{"compound": "calcium carbide-II", "method": "r²SCAN", "crystallographic density Dx [g/cm3]": 2.21, "energy above the convex hull of competing phases [meV atom⁻¹]": 90, "atomization energy per atom [eV atom⁻¹]": 5.91, "lab value": "density 2.17 g/cm³ (II, X-ray density)"}
{"compound": "K2MgCrF6", "space_group": "I4/mmm", "method": "HSE", "HSE06 band gap reduction on ferromagnetic spin alignment [eV]": 0.06, "HSE06 band gap in the ferromagnetic state [eV]": 4.27}
{"compound": "TcPdF6", "space_group": "P42nm", "method": "HSE", "average volume per atom [Å³/atom]": 15}
{"compound": "RuIr2Zn", "space_group": "P63/mmc", "system": "no spin", "method": "GGA-PBE", "crystallographic density Dx [g/cm3]": 16.13, "atomization energy per atom [eV atom⁻¹]": 5.71, "density of states at the Fermi energy [per eV per atom]": 0.83}
{"compound": "a-type KCuF3", "space_group": "I4/mcm", "method": "GGA-PBE", "average volume per atom [Å³/atom]": 14, "lab value": "volume 13.49 Å³/atom (diffraction)"}
{"compound": "Na2AuBi", "space_group": "Cmme", "method": "r2SCAN+rVV10", "magnetic moment per atom [μ_B/atom]": 0.0}
{"compound": "Ni3CeB2", "space_group": "P6/mmm", "method": "r²SCAN", "crystallographic density Dx [g/cm3]": 8.23, "energy above the convex hull of competing phases [meV atom⁻¹]": 103, "atomization energy per atom [eV atom⁻¹]": 5.43, "density of states at the Fermi energy [per eV per atom]": 0.75}
{"compound": "Fe3NaCs2As4", "space_group": "Ibam", "method": "r²SCAN", "crystallographic density Dx [g/cm3]": 4.67, "energy above the convex hull of competing phases [meV atom⁻¹]": 13, "atomization energy per atom [eV atom⁻¹]": 3.21}
{"compound": "HgCaF4", "space_group": "P4/mmm", "method": "r²SCAN", "shear modulus of elasticity [GPa]": 29, "Young modulus [GPa]": 79}
{"compound": "Cu3Li8Sb4", "space_group": "P-43m", "system": "no spin", "method": "r²SCAN", "crystallographic density Dx [g/cm3]": 4.90, "atomization energy per atom [eV atom⁻¹]": 2.79, "density of states at the Fermi energy [per eV per atom]": 0.16}
{"compound": "iron(II) tantalate", "space_group": "P42/mnm", "method": "r2SCAN+U", "formation enthalpy [eV atom⁻¹]": -2.9}
{"compound": "Ti2CO", "space_group": "R-3m", "method": "GGA-PBE", "formation enthalpy [eV atom⁻¹]": -1.8}
{"compound": "Ni2CoMn", "space_group": "P4/mmm", "method": "r²SCAN", "average volume per atom [Å³/atom]": 11}
{"compound": "Ta2ZrSi", "space_group": "I41/amd", "method": "GGA-PBE", "crystallographic density Dx [g/cm3]": 10.85, "energy above the convex hull of competing phases [meV atom⁻¹]": 41, "atomization energy per atom [eV atom⁻¹]": 7.25, "density of states at the Fermi energy [per eV per atom]": 0.67}
{"compound": "BeFeRbAs2", "space_group": "P42/mmc", "method": "r2SCAN+rVV10", "crystallographic density Dx [g/cm3]": 4.62, "energy above the convex hull of competing phases [meV atom⁻¹]": -21, "atomization energy per atom [eV atom⁻¹]": 3.57}
{"compound": "Na2ZnSiTe4", "space_group": "I-4", "method": "HSEsol", "calculated minimum direct band gap [eV]": 2.62, "calculated band gap with SOC [eV]": 2.23, "crystallographic density Dx [g/cm3]": 4.22, "energy above the convex hull of competing phases [meV atom⁻¹]": 36}